SevenNet-0 (machine-learned potential) gives hexagonal Br3La (P6_3/m, #176) a volume per atom of 32.3 Å³/atom. Experimentally, it has a volume of 30.98 Å³/atom (diffraction). r2SCAN+rVV10 gives orthorhombic Al2B4N3P3 (Amm2, #38) a volume per atom of 14.0 Å³/atom.